Na2MnZnAs2 in P-4m2
functional: PBE
volume per atom: 21 A^3/atom

WSnHfSe6 in P3m1
functional: rev-vdW-DF2
volume per atom: 24 A^3/atom

WSTe in P-6m2
functional: LDA
volume per atom: 20 A^3/atom

ordered Ti0.5Hf0.5O2 in F-43m, (001) biaxial strain, ε = -0.5%
functional: r²SCAN
volume per atom: 27 A^3/atom

zinc-blende ScN in F-43m
functional: PET-OMAD-S (machine-learned potential)
volume per atom: 14 A^3/atom
experimental value: ScN (Fm-3m): volume = 11.46 Å³/atom (diffraction)

InGaO3 in P6_3/mmc, (0001) biaxial strain, ε = +0.8%
functional: r²SCAN
volume per atom: 12 A^3/atom
experimental value: unstrained InGaO3 (P63/mmc): volume = 11.42 Å³/atom (diffraction)

InGaAsSb in Cm
functional: MACE-MPA-0 (machine-learned potential)
volume per atom: 30 A^3/atom

BaMgSe2 in R-3m, pressurized to 6 GPa
functional: PBE+D4
volume per atom: 25 A^3/atom

Cu2AgIn in F-43m
functional: PBEsol
volume per atom: 15 A^3/atom

MoVN2 in P-6m2
functional: AM05
volume per atom: 9 A^3/atom

cubic ZrO2, pressurized to 4 GPa
functional: PBEsol
volume per atom: 11 A^3/atom
experimental value: ZrO2 (Fm-3m) at ambient pressure: volume = 11.34 Å³/atom (diffraction)

AlB3N4 in Imm2, pressurized to 8 GPa
functional: PET-OMAD-S+D3(BJ) (machine-learned potential)
volume per atom: 8 A^3/atom

V2Mo2Ge3Si5 in Amm2
functional: PBEsol
volume per atom: 14 A^3/atom

ω-Nb in P6/mmm
functional: PBE
volume per atom: 19 A^3/atom
experimental value: Nb (Im-3m): volume = 17.98 Å³/atom (diffraction)

orthorhombic perovskite BaTiO3, (100) biaxial strain, ε = -2.4%
functional: rigid-ion Morse (force field)
remark: doubtful
volume per atom: 13 A^3/atom
experimental value: unstrained BaTiO3 (Amm2): volume = 12.87 Å³/atom (diffraction)

LiNbS3 in P4mm
functional: PBE
remark: doubtful: it relaxed to a cell whose proportions differ from the given one's by over 8%
volume per atom: 28 A^3/atom